{"formula": "ordered Zn0.5Cd0.5Ge0.5Si0.5O3", "sg": "No. 146", "xc": "SevenNet-0+D3(BJ) (machine-learned potential)", "volume [Å³ per atom]": 10.4}
{"formula": "ordered InSb0.75As0.25", "sg": "No. 121", "xc": "PET-MAD-S 1.6 (machine-learned potential)", "volume [Å³ per atom]": 26.3}
{"formula": "Si2GeSn", "sg": "R3m", "xc": "DFT (PBEsol)", "volume [Å³ per atom]": 24.0}
{"formula": "ordered Al0.8Ga0.2As0.2Sb0.8", "sg": "No. 8", "xc": "DFT (r2SCAN)", "volume [Å³ per atom]": 28.1}
{"formula": "AlN (aluminum nitride)", "sg": "No. 225", "xc": "DFT (r2SCAN)", "volume [Å³ per atom]": 8.2, "measured": "AlN (P63mc): volume = 10.43 Å³/atom (diffraction)"}
{"formula": "In2AlBAs4", "sg": "Pmm2", "xc": "MACE-MPA-0 (machine-learned potential)", "volume [Å³ per atom]": 23.9}
{"formula": "spinel zinc aluminum selenide", "xc": "DFT (PBE)", "volume [Å³ per atom]": 22.3, "measured": "ZnAl2Se4 (I-4): volume = 23.58 Å³/atom (diffraction)"}
{"formula": "Cu2GeSe3 (copper germanium selenide)", "sg": "No. 9", "xc": "DFT (PBEsol)", "volume [Å³ per atom]": 21.2, "measured": "volume = 21.48 Å³/atom (293 K, diffraction)"}
{"formula": "CaPd2Ge2", "sg": "I4/mmm", "xc": "DFT (PBE)", "volume [Å³ per atom]": 19.3}
{"formula": "LiBO2 (lithium metaborate)", "sg": "No. 122", "xc": "DFT (PBE)", "volume [Å³ per atom]": 7.3, "measured": "LiBO2 (P21/c): volume = 9.26 Å³/atom (diffraction)"}
{"formula": "ordered Si0.5Sn0.5", "sg": "No. 187", "xc": "DFT (r2SCAN)", "volume [Å³ per atom]": 27.1}
{"formula": "InAlO3", "sg": "No. 155", "xc": "DFT (LDA)", "volume [Å³ per atom]": 10.4}
{"formula": "SnPb3Te4", "sg": "No. 221", "xc": "SevenNet-l3i5 (machine-learned potential)", "volume [Å³ per atom]": 34.8}
{"formula": "MnFeP2", "sg": "No. 31", "xc": "DFT (PBEsol)", "volume [Å³ per atom]": 11.0}
{"formula": "CoCO3", "sg": "R-3c", "xc": "DFT (PBE)", "remark": "not the ground state", "volume [Å³ per atom]": 9.5, "measured": "volume = 9.39 Å³/atom (diffraction)"}
{"formula": "Si4GeC3", "sg": "P-43m", "xc": "PET-MAD-S 1.6 (machine-learned potential)", "volume [Å³ per atom]": 12.5}
{"formula": "Ag2S", "sg": "Cmcm", "xc": "DFT (PBE)", "volume [Å³ per atom]": 22.6, "measured": "Ag2S (P21/c): volume = 18.93 Å³/atom (diffraction)"}
{"formula": "ordered Hf0.5Zr0.5C", "sg": "No. 123", "xc": "PET-OMat-S (machine-learned potential)", "volume [Å³ per atom]": 12.8}
{"formula": "Cd3S2Se", "sg": "No. 44", "xc": "DFT (r2SCAN)", "volume [Å³ per atom]": 26.6}
{"formula": "Si2GeC", "sg": "No. 115", "xc": "PET-MAD-S 1.6 (machine-learned potential)", "volume [Å³ per atom]": 15.0}
{"formula": "LaB6 (lanthanum hexaboride)", "sg": "No. 221", "xc": "DFT (PBEsol)", "volume [Å³ per atom]": 10.1, "measured": "volume = 10.26 Å³/atom (diffraction)"}
{"formula": "TaNbW2S7O", "sg": "No. 8", "xc": "DFT (PBEsol)", "volume [Å³ per atom]": 18.0}
{"formula": "CaGa2", "sg": "No. 194", "xc": "DFT (PBE)", "volume [Å³ per atom]": 21.6}
{"formula": "BeTa3Ga", "sg": "No. 65", "xc": "DFT (PBEsol)", "volume [Å³ per atom]": 15.0}